Computed values

rhombohedral AgAl6 (11-20) in R-3, thickness t = 7.5 Å
functional: DFT (PBEsol)
work function: 4.2 eV

rhombohedral Ag3Au2Bi in R32
functional: PET-OMat-S (machine-learned potential)
bulk modulus: 84 GPa

zinc-blende GaAs (110), thickness t = 12.2 Å
functional: HSE06@PBE
ionization energy: 5.3 eV
experiment: ionisation energy = 5.56 eV ((110) face)

Cd2HgSTe2 in Imm2
functional: DFT (PBEsol)
remark: without LO-TO splitting
top optical phonon: 238 cm-1

monoclinic ScIn3Al2N6 in Cm, neutral nitrogen self-interstitial, calculated in a cell of 36 atoms
functional: DFT (PBE)
net spin moment of the cell: 1 μB
largest spin moment on one atom: 0.650 μB

rhombohedral In4AlP2As3 in R3m
functional: DFT (PBE)
remark: doubtful: the gap is so narrow that the bands may be crossed or inverted
calculated band gap: 0.0 eV

Cd4Se3S in P-43m
functional: PBEsol+D3(BJ)
calculated band gap: 0.6 eV

tetragonal InAlSb2 in P-4m2
functional: DFT (PBEsol)
lattice constant a: 4.484 Å
lattice constant c: 6.332 Å

tetragonal GeSiO4 (001) in P-421m, thickness t = 5.6 Å
functional: DFT (PBEsol)
mean distance to the nearest neighbour: 1.702 Å
distance between the film's outermost nuclei: 5.776 Å
shortest distance between two atoms: 1.680 Å

wurtzite CdS (11-20) in P63mc, thickness t = 12.6 Å
functional: r2SCAN meta-GGA
surface energy: 0.4 J/m2

rhombohedral Al2PAs in R3m
functional: r2SCAN meta-GGA
calculated widest gap near the Fermi level: 1.722 eV
calculated gap between filled and empty levels: 1.722 eV

GaSe in P63/mmc
functional: DFT (PBE)
density of states within about 0.4 eV of the Fermi level: 0.298 states/eV per atom

Zr5CN4 in C2/m, (100) surface, 18.7 Å film
functional: PET-OMAD-S (machine-learned potential)
surface energy: 2.9 J/m2

ZnN4H8Br2 in C2/m, Si substituting for N, 1 in 8
functional: r2SCAN meta-GGA
mean distance from the doped site to its 2 nearest neighbours: 1.467 Å
change in volume per atom: 13.91 %

cubic CoFe (110) in Pm-3m, thickness t = 7.9 Å
functional: r2SCAN meta-GGA
density of states within about 0.2 eV of the Fermi level: 0.434 states/eV per atom
spin polarisation near the Fermi level: -39.33 %
largest spin moment on one atom: 3.100 μB

CuPt-ordered InGaAs2, neutral arsenic-on-gallium antisite, 28-atom cell, μ_i = μ_i(pure element)
functional: DFT-LDA
remark: doubtful: it includes the strain energy of another functional's geometry
defect formation energy: 1.7 eV

rhombohedral Al4GaN5 in R3m, neutral gallium-on-aluminum antisite (site 2 of 4), 40-atom cell, μ_i = μ_i(pure element)
functional: DFT (PBEsol)
defect formation energy: 1.8 eV

monoclinic MgGeO3 in C2/m
functional: DFT (PBE)
lattice constant a: 12.88 Å
lattice constant b: 3.067 Å
lattice constant c: 5.845 Å
density: 4.257 g/cm³
mean distance to the nearest neighbour: 1.820 Å
β of the conventional cell: 101.6 °
experiment: MgGeO3 (ilmenite, R-3): density = 4.97 g/cm³

trigonal PdTe2 (10-10) in P-3m1, thickness t = 17.7 Å
functional: r2SCAN meta-GGA
remark: doubtful: it includes the strain energy of another functional's geometry
surface energy: 0.4 J/m2

orthorhombic PdNi3 (100) in Pmmn, thickness t = 8.3 Å
functional: DFT-LDA
remark: doubtful: it includes the strain energy of another functional's geometry
surface energy: 2.4 J/m2

matlockite-type BiOI, 2D slab, layer count 1
functional: HSEsol
calculated smallest direct gap: 2.673 eV
experiment: bulk BiOI (P4/nmm): smallest direct gap = 1.94 eV (298 K, optical absorption)

orthorhombic Cs2S3 (100) in Cmc21, thickness t = 11.4 Å
functional: HSE06@PBE
calculated smallest direct gap: 2.501 eV

K4HgAsP in R3m
functional: r2SCAN meta-GGA
highest zone-centre vibration of the computed cell: 326.4 cm⁻¹
energy of mixing from K4HgAs2 and K4HgP2 in the R-3m structure: 0.927 meV/atom

hexagonal BiTeCl in P63mc, 2D slab, layer count 1
functional: PBE+D3
cleavage energy: 0.3 J/m2